Simulation summary

Calculations on bismuth oxysulfide in No. 58 with r2SCAN+rVV10 yield a volume of 17.6 Å³/atom.
Calculations on Y₂HfN₃ in No. 12 with r²SCAN yield a volume of 13.4 Å³/atom.
Calculations on B₂AsP in No. 26 with r²SCAN yield a volume of 12.6 Å³/atom.
With r2SCAN+rVV10, we obtain for tetragonal silicon disulfide in No. 122 a volume of 21.7 Å³/atom. When it is measured, the volume is 21.34 Å³/atom (diffraction).
Calculations on VMo7Ge4Si12 in P4/mmm with r²SCAN yield a volume of 13.7 Å³/atom.
Calculations on rutile zinc fluoride with r²SCAN yield a volume of 11.6 Å³/atom. Measurements on ZnF2 (P42/mnm) find a volume of 11.56 Å³/atom (diffraction).
With DFT-LDA, we obtain for SrY₈Si₉ in No. 63 a volume of 21.1 Å³/atom.
Calculations on Co₈OsO₄(SO₄)₇ in No. 6 with r2SCAN+U yield a volume of 11.4 Å³/atom.
With r2SCAN+U, we obtain for Rh₂Mo₃O₁₂ in No. 60 a volume of 16.2 Å³/atom.
Calculations on CaFe₄Pt₂ in No. 136 with r²SCAN yield a volume of 16.2 Å³/atom.
With r²SCAN, we obtain for TlLa₃Hf₅Se₃S₁₀ in No. 12 a volume of 24.5 Å³/atom.
With r2SCAN+U, we obtain for MgVP4O12 in C2/c a volume of 12.1 Å³/atom.
With r²SCAN, we obtain for manganese mononitride in No. 216 a volume of 11.0 Å³/atom.
With r²SCAN, we obtain for LiFe₂Ir₄Ga in No. 141 a volume of 13.2 Å³/atom.
Calculations on InAs₃O₆ in No. 4 with r²SCAN yield a volume of 17.9 Å³/atom.
Calculations on Mg₃In₄ in No. 148 with r2SCAN+rVV10 yield a volume of 23.2 Å³/atom.
Calculations on CsGaTeS in No. 12 with r²SCAN yield a volume of 37.4 Å³/atom.
With r²SCAN, we obtain for Cs₂MgF₄ in No. 139 a volume of 18.4 Å³/atom.
With r2SCAN+rVV10, we obtain for VSb2I2 in P-3m1 a volume of 33.9 Å³/atom.
With HSE, we obtain for ordered In₀.₇₅Ga₀.₂₅P in No. 121 a volume of 24.2 Å³/atom.
With r2SCAN+rVV10, we obtain for BaIn2Al2 in I4/mmm a volume of 26.3 Å³/atom.
Calculations on Ba2BiTaO6 in C2/m with r²SCAN yield a volume of 15.8 Å³/atom.
With r²SCAN, we obtain for KHf₂₀HTe₈ in No. 6 a volume of 27.0 Å³/atom.
With r²SCAN, we obtain for BeB₂O₄ in No. 9 a volume of 7.1 Å³/atom.
Calculations on Li₂B₃C₃ in No. 193 with r²SCAN yield a volume of 8.5 Å³/atom.
Calculations on Ti4Sn2C3 in R-3m with r²SCAN yield a volume of 13.9 Å³/atom.
With r²SCAN, we obtain for Zr4Mn5Ni3 in Amm2 a volume of 15.4 Å³/atom.
With r²SCAN, we obtain for Hg₁₃Se₂ in No. 12 a volume of 27.1 Å³/atom.
Calculations on Ca₈W₇TeO₃₂ in No. 81 with r²SCAN yield a volume of 13.0 Å³/atom.
Calculations on Li₂MgCl₄ in No. 227 with r²SCAN yield a volume of 20.5 Å³/atom.
With r²SCAN, we obtain for Tm₆Ta₅C₁₁ in No. 10 a volume of 13.0 Å³/atom.
Calculations on KZnGaP₂ in No. 119 with r²SCAN yield a volume of 22.0 Å³/atom.